With DFT (PBEsol), we obtain for ikunolite (Bi4S3) a mean atomic volume of 27.4 Å³ per atom. Experimentally, Bi4S3 (R-3m) has a volume of 27.83 Å³/atom (diffraction). Calculations on Zr2AuAg (space group Pmmm) with HSE06 hybrid DFT (remark: doubtful: it relaxed to a cell whose proportions differ from the given one's by over 8%) yield a mean atomic volume of 19.7 Å³ per atom. Calculations on Sn2AsS (space group R-3m) (-1.2% [11-20] uniaxial strain) with DFT (PBEsol) yield a mean atomic volume of 23.2 Å³ per atom. With r2SCAN meta-GGA, we obtain for Ta2As (space group P-62m) a mean atomic volume of 16.7 Å³ per atom. With MS0, we obtain for Sn3Si7 (space group I-4m2) (at 1 GPa) a mean atomic volume of 23.6 Å³ per atom. Calculations on 211 MAX phase Ta2AlC with r2SCAN meta-GGA yield a mean atomic volume of 14.3 Å³ per atom. With DFT (PBEsol), we obtain for ScCuS2 (space group R-3m) a mean atomic volume of 21.1 Å³ per atom. When ScCuS2 (P3m1) is measured, the volume is 18.40 Å³/atom (diffraction). With PET-OMAD-S (machine-learned potential), we obtain for MoSi2C3 (space group I-4m2) a mean atomic volume of 11.1 Å³ per atom. Calculations on Pb2SnSiAs4 (space group I-4) with HSE06 hybrid DFT yield a mean atomic volume of 27.5 Å³ per atom. With r2SCAN+SOC, we obtain for LaYPt2 (space group Amm2) a mean atomic volume of 23.6 Å³ per atom. With r2SCAN+D3(BJ)-ATM, we obtain for LiRhF6 (space group R-3) a mean atomic volume of 11.7 Å³ per atom. As measured, LiRhF6 (R-3) has a volume of 12.33 Å³/atom (diffraction). With HSE06 hybrid DFT, we obtain for Pb5Se4Te (space group R-3m) (pressurized to 8 GPa) a mean atomic volume of 26.8 Å³ per atom.